Within DD-RSH-CAM, as a correction to r2SCAN+rVV10, the (11-20) surface of hexagonal BaGeSi3O9 in P-6c2 is found to have an ionisation energy by DD-RSH-CAM of 11.05 eV and an electron affinity by DD-RSH-CAM of 2.56 eV.
Within DD-RSH-CAM, as a correction to r2SCAN, the (1 0 1) surface of monoclinic CaAlSiN3 (CASN) in P21 is found to have an ionisation energy by DD-RSH-CAM of 6.06 eV and an electron affinity by DD-RSH-CAM of 0.29 eV.
The (1 0 1) surface of monoclinic Ca3Ga2N4 in C2/c (against: water) was studied in DD-RSH-CAM, as a correction to r2SCAN+rVV10, where its ionisation energy by DD-RSH-CAM equals 3.77 eV and its electron affinity by DD-RSH-CAM equals 0.18 eV.
The (0 1 1) surface of monoclinic ThSiO4 (thorium silicate) in P21/c was studied in DD-RSH-CAM, as a correction to r2SCAN+rVV10, where its ionisation energy by DD-RSH-CAM equals 9.17 eV and its electron affinity by DD-RSH-CAM equals 0.47 eV.
The (0001) surface of apatite-type Ba5V3O12F was studied in DD-RSH-CAM, as a correction to r2SCAN+rVV10, where its ionisation energy by DD-RSH-CAM equals 7.64 eV and its electron affinity by DD-RSH-CAM equals -0.25 eV.
The (1 1 0) surface of chalcopyrite magnesium germanium arsenide (against: GaAs) was studied in DD-RSH-CAM, as a correction to r2SCAN, where its ionisation energy by DD-RSH-CAM equals 5.42 eV and its electron affinity by DD-RSH-CAM equals 3.73 eV.
The (1 0 0) surface of cubic AgTaF6 (silver hexafluorotantalate) in Fm-3m was studied in DD-RSH-CAM, as a correction to r2SCAN+rVV10, where its ionisation energy by DD-RSH-CAM equals 11.34 eV and its electron affinity by DD-RSH-CAM equals 1.56 eV.
The (1 1 0) surface of cubic K3AlF6 (potassium hexafluoroaluminate) in Fm-3m was studied in DD-RSH-CAM, as a correction to r2SCAN+rVV10 (remark: about 0.9 eV less on a face of like energy; a learned potential puts a cut that couldn't be used 0.05 J/m² lower; the crystal distorts in a learned potential), where its ionisation energy by DD-RSH-CAM equals 12.58 eV and its electron affinity by DD-RSH-CAM equals -0.94 eV.
Within DD-RSH-CAM, as a correction to r2SCAN, the (131) surface of Ca5CdO6 in C2/m is found to have an ionisation energy by DD-RSH-CAM of 5.94 eV and an electron affinity by DD-RSH-CAM of -0.15 eV.
Within DD-RSH-CAM, as a correction to r2SCAN+rVV10, the (0 1 0) surface of monoclinic ZnBeSi2N4 in Pc (atoms: as cut) is found to have an ionisation energy by DD-RSH-CAM of 7.42 eV and an electron affinity by DD-RSH-CAM of 0.56 eV.
The (0 1 0) surface of wurtzite-derived magnesium germanium nitride (atoms: as cut) was studied in DD-RSH-CAM, as a correction to r2SCAN+rVV10, where its ionisation energy by DD-RSH-CAM equals 6.74 eV and its electron affinity by DD-RSH-CAM equals 1.85 eV.
Within DD-RSH-CAM, as a correction to r2SCAN+rVV10, the (10-1) surface of alpha-SrSiO3 in C2/c is found to have an ionisation energy by DD-RSH-CAM of 9.72 eV and an electron affinity by DD-RSH-CAM of 0.76 eV.
Within DD-RSH-CAM, as a correction to r2SCAN+rVV10, the (100) surface of BiSbS3 in Pnma is found to have an ionisation energy by DD-RSH-CAM of 5.72 eV and an electron affinity by DD-RSH-CAM of 4.20 eV.
Within DD-RSH-CAM, as a correction to r2SCAN+rVV10, the (1 1 0) surface of orthorhombic Ac3AlSe6 in Cmc21 is found to have an ionisation energy by DD-RSH-CAM of 6.06 eV and an electron affinity by DD-RSH-CAM of 2.78 eV.
Within DD-RSH-CAM, as a correction to r2SCAN, the (0 1 0) surface of orthorhombic calcium zirconate in Pnma (remark: from the mean of two faces 1.3 eV apart; about 1.2 eV more on a face of like energy) is found to have an ionisation energy by DD-RSH-CAM of 7.11 eV and an electron affinity by DD-RSH-CAM of 0.13 eV.
The (1 1 1) surface of cubic Rb2LiYF6 in Fm-3m was studied in DD-RSH-CAM, as a correction to r2SCAN (remark: about 1.4 eV more on a face of like energy), where its ionisation energy by DD-RSH-CAM equals 11.57 eV and its electron affinity by DD-RSH-CAM equals -1.83 eV.
Within DD-RSH-CAM, as a correction to r2SCAN+rVV10, the (0 0 1) surface of tetragonal Ag2CdSiTe4 in I-42m is found to have an ionisation energy by DD-RSH-CAM of 5.13 eV and an electron affinity by DD-RSH-CAM of 3.81 eV.
Within DD-RSH-CAM, as a correction to r2SCAN+rVV10, the (0001) surface of Tl2Mg(CO3)2 in R-3 is found to have an ionisation energy by DD-RSH-CAM of 6.00 eV and an electron affinity by DD-RSH-CAM of 1.38 eV.
The (01-12) surface of BaZnO2 in P3121 was studied in DD-RSH-CAM, as a correction to r2SCAN (remark: about 1.0 eV less on a face of like energy), where its ionisation energy by DD-RSH-CAM equals 6.85 eV and its electron affinity by DD-RSH-CAM equals 1.40 eV.
When the (110) surface of ZnS (F-43m) is measured, the ionisation energy is 7.5 eV ((110) face, photoemission) and the electron affinity is 3.8 eV ((110) face, photoemission ionisation energy minus band gap). The (1 1 0) surface of cubic zinc sulphide was studied in DD-RSH-CAM, as a correction to r2SCAN, where its ionisation energy by DD-RSH-CAM equals 7.20 eV and its electron affinity by DD-RSH-CAM equals 3.12 eV.
Within DD-RSH-CAM, as a correction to r2SCAN, the (1 0 1) surface of α-bismuth tantalate is found to have an ionisation energy by DD-RSH-CAM of 7.17 eV and an electron affinity by DD-RSH-CAM of 1.95 eV.
Within DD-RSH-CAM, as a correction to r2SCAN, the (1 1 0) surface of monoclinic Ag2Al2Se3S in C2 (remark: from the mean of two faces 0.3 eV apart) is found to have an ionisation energy by DD-RSH-CAM of 6.79 eV and an electron affinity by DD-RSH-CAM of 3.67 eV.